Computed values

SrCu2O2 (I41/amd), +3% biaxial strain in the (001) plane, other dimensions held by PET-OMat-S (machine-learned potential) → total energy per atom referenced to zero strain 10.55 meV atom⁻¹, average in-plane stress (tensile positive) 3.520 GPa
molybdenum (Mo), at a pressure of 6 GPa by CHGNet 0.3.0 (machine-learned potential) → V/N 16 Å³/atom; vs measured: Mo (Im-3m) at ambient pressure: volume = 15.59 Å³/atom (diffraction)
Mg1 Pb4 S1 Se4 (I4mm), +1.6% isotropic strain within the (110) plane by PBE → theoretical minimum direct energy gap 0.784 eV
N4 Ti3 Zr1 (Pm-3m), ε_[001] = +1%, uniaxial by RPBE → DOS within ~0.2 eV of EF 0.452 states/eV per atom, total energy per atom referenced to zero strain 1.227 meV atom⁻¹, stress along the uniaxial loading direction (positive for tension) 3.880 GPa
η2-AlCu (C2/m), +2.4% biaxial strain in the (001) plane, other dimensions held by LDA → average nearest-neighbor distance 2.464 angstrom, distance from aluminum to the closest atom in its first coordination shell 2.392 angstrom, longest Al–X distance (X = first-shell neighbor) 3.023 angstrom
Fe1 Ir1 (R-3m), +3% isotropic strain within the (0001) plane by PBEsol (remark: doubtful: the average over energy may be far from the value at the Fermi level itself, and can even change the other way) → DOS within ~0.4 eV of EF 0.964 states/eV per atom
barium germanate (BaGeO3) (R32) by PBE (remark: without LO-TO splitting) → top zone-centre optical mode 734 1/cm
Ga3 O6 Sc1 (Cm), at a pressure of 4 GPa by PBE → electron band mass 0.29 m_e
Br3 Cu1 Li2 (P-3m1) by PET-MAD-S 1.6 (machine-learned potential) → heat of formation -1.3 eV per atom
Nb2 O9 Pb3 Sr1 (P-3m1) by MACE-MPA-0 (machine-learned potential) → minimum optical phonon frequency ω_min at the Γ point (imaginary modes negative) -138.2 1/cm
Mo1 Sb2 (Pnnm), -1.6% isotropic strain within the (001) plane by PBEsol → cell parameter a 6.191 angstrom, b-axis length 6.757 angstrom, c 3.212 angstrom, calculated density 8.392 g/cm3, average nearest-neighbor distance 2.672 angstrom, distance from antimony to the closest atom in its first coordination shell 2.672 angstrom
C1 N4 V4 W1 (P3m1) by PBEsol → V/N 9 Å³/atom
Ge1 Sn1 Te2 (R-3m), +0.8% isotropic strain within the (0001) plane by r2SCAN → cell parameter a 4.393 angstrom, c 21.29 angstrom, calculated density 6.251 g/cm3, average nearest-neighbor distance 3.062 angstrom, distance from germanium to the closest atom in its first coordination shell 3.028 angstrom, longest Ge–X distance (X = first-shell neighbor) 3.028 angstrom
Ba1 O6 Sn1 Zr2 (Pmm2) by PBEsol → B0 134 GPa
Fe1 Mn1 Ni3 Pd3 (P4mm) by LDA → total magnetic moment per atom 1.1 μ_B/atom
Al2 Ba1 Hf1 O6 (P4/mmm) by revPBE → electron band mass 0.58 m_e
Cd1 Hg1 Se1 Te1 (Pmm2) by r²SCAN+rVV10 → V/N 32 Å³/atom
Si1 Sn1 (Pmma) by WC → V/N 27 Å³/atom
P4 Sn3 (P6_3/m) by LDA (remark: without LO-TO splitting) → top zone-centre optical mode 378 1/cm
C4 Hf1 Zr3 (Pm-3m) by WC → DOS within ~0.2 eV of EF 0.135 states/eV per atom
Co1 Ni1 O2 (P2/m), +2.4% biaxial strain parallel to (001), zero out-of-plane strain by LDA (remark: doubtful) → DOS within ~0.4 eV of EF 1.018 states/eV per atom
tungsten disulphide (WS2) (P6_3/mmc), ε_[11-20] = +1%, uniaxial by PBE+D3(BJ) → V/N 18 Å³/atom; vs measured: unstrained WS2 (P63/mmc): volume = 17.68 Å³/atom (diffraction)
NiPO3 (R3m) by CHGNet 0.3.0 (machine-learned potential) (remark: doubtful: it relaxed to a cell whose proportions differ from the given one's by over 8%) → V/N 16 Å³/atom
S4 Sn1 Ti1 (Imma) by PBE → longest S–X distance (X = first-shell neighbor) 2.635 angstrom
MgS (P63mc), started as P63mc by r²SCAN+D3(BJ) → V/N 22 Å³/atom; vs measured: MgS (Fm-3m): volume = 17.61 Å³/atom (diffraction)
Co1 Te2 Zn1 (P-4m2), +3% isotropic strain within the (001) plane by PBEsol → total magnetic moment per atom 0.0 μ_B/atom
Ge2 Ni1 Pd1 (Pmc2_1), ε_[010] = -2.25%, uniaxial by SevenNet-l3i5 (machine-learned potential) → total energy per atom referenced to zero strain 1.409 meV atom⁻¹, stress along the uniaxial loading direction (positive for tension) -1.292 GPa
Al2 P1 Sb1 (R3m), +1% isotropic strain within the (0001) plane by PBE (remark: without LO-TO splitting) → top zone-centre optical mode 406 1/cm
niobium phosphide (NbP) (P-6m2) by SCAN → V/N 16 Å³/atom
Ge1 O2 Pb1 (P4/nmm) by PBE (remark: doubtful: it includes the strain energy of another functional's geometry) → heat of formation -1.0 eV per atom
Al1 Ga1 O6 Rb6 (Cm) by SevenNet-l3i5 (machine-learned potential) → V/N 21 Å³/atom
Ge1 Pd1 Si1 (P4/nmm) by PET-OMAD-S (machine-learned potential) → minimum optical phonon frequency ω_min at the Γ point (imaginary modes negative) -127.7 1/cm